Relaxed structures from a DFT study of H on P's site in BP (F-43m)

They can include metastable forms and reference structures, such as a clean host or a free molecule. Learned potentials proposed many of the starting structures, and made any amorphous part.

A periodic cell (B27HP26), relaxed in HSE06 with forces of up to 0.12 eV/Å left:
54
Lattice="-6.8043 0 6.8043 0 6.8043 6.8043 -6.8043 6.8043 0" pbc="T T T"
B -2.264 2.279 0.018
B -4.54 4.557 0.016
B -2.267 0.014 2.282
B -4.542 2.279 2.281
B -6.805 4.553 2.284
B -0.096 2.399 2.394
B -4.427 6.729 2.392
P -3.407 3.414 3.404
P -5.675 5.703 3.398
P -7.922 7.944 3.399
B -6.812 2.273 4.549
B -2.265 2.286 4.543
B -4.538 4.556 4.542
B -4.546 0.006 4.551
B -9.074 4.552 4.558
B -6.803 6.82 4.556
B -4.536 9.086 4.556
P -5.699 3.419 5.679
P -7.937 5.685 5.684
P -3.41 5.687 5.678
P -10.208 7.924 5.683
P -5.671 7.954 5.682
P -7.936 10.215 5.678
B -4.371 2.451 6.66
B -6.809 4.552 6.833
B -2.257 4.563 6.812
B -9.074 6.812 6.832
B -4.539 6.82 6.824
B -6.805 9.085 6.825
H -12.921 7.502 7.451
P -5.672 5.687 7.95
P -7.94 7.95 7.948
P -3.4 7.954 7.948
P -5.67 10.226 7.946
P -7.936 3.409 7.954
P -10.218 5.69 7.957
P -10.202 10.225 7.986
P -7.929 12.498 7.95
B -9.077 4.549 9.074
B -4.547 4.556 9.096
B -6.806 6.819 9.091
B -9.067 9.077 9.098
P -7.943 5.68 10.211
P -10.21 7.951 10.22
P -5.67 7.951 10.218
P -12.475 10.217 10.221
P -7.939 10.224 10.219
P -10.205 12.489 10.216
B -9.072 6.823 11.358
B -13.605 11.355 11.357
P -7.943 7.946 12.479
P -10.206 10.221 12.488
P -12.485 12.483 12.479
B -6.82 6.803 13.578

A periodic cell (B27HP26), relaxed in DD-RSH-CAM:
54
Lattice="-6.8043 0 6.8043 0 6.8043 6.8043 -6.8043 6.8043 0" pbc="T T T"
B -2.264 2.278 0.017
B -4.541 4.557 0.015
B -2.266 0.014 2.281
B -4.542 2.279 2.281
B -6.805 4.553 2.283
B -0.096 2.398 2.393
B -4.427 6.728 2.393
P -3.408 3.414 3.403
P -5.676 5.704 3.397
P -7.921 7.943 3.398
B -2.265 2.287 4.543
B -4.538 4.557 4.542
B -4.547 0.006 4.552
B -6.811 2.273 4.55
B -9.074 4.552 4.558
B -6.802 6.82 4.557
B -4.536 9.087 4.557
P -5.697 3.417 5.681
P -7.938 5.686 5.683
P -3.409 5.687 5.678
P -10.21 7.926 5.684
P -5.67 7.954 5.682
P -7.936 10.215 5.678
B -4.378 2.445 6.668
B -6.808 4.553 6.832
B -2.258 4.562 6.813
B -9.074 6.813 6.832
B -4.539 6.82 6.824
B -6.805 9.085 6.825
H -12.92 7.501 7.453
P -5.672 5.687 7.95
P -7.94 7.95 7.948
P -3.4 7.953 7.948
P -5.67 10.226 7.946
P -7.929 12.498 7.949
P -7.935 3.409 7.952
P -10.219 5.69 7.956
P -10.203 10.224 7.984
B -9.076 4.55 9.074
B -4.546 4.557 9.096
B -6.807 6.819 9.091
B -9.066 9.079 9.098
P -7.943 5.681 10.211
P -10.21 7.953 10.219
P -5.67 7.951 10.218
P -12.474 10.216 10.219
P -7.938 10.225 10.219
P -10.205 12.49 10.216
B -9.072 6.824 11.358
B -13.604 11.354 11.356
P -7.943 7.946 12.479
P -10.205 10.221 12.489
P -12.486 12.483 12.479
B -6.818 6.804 13.58
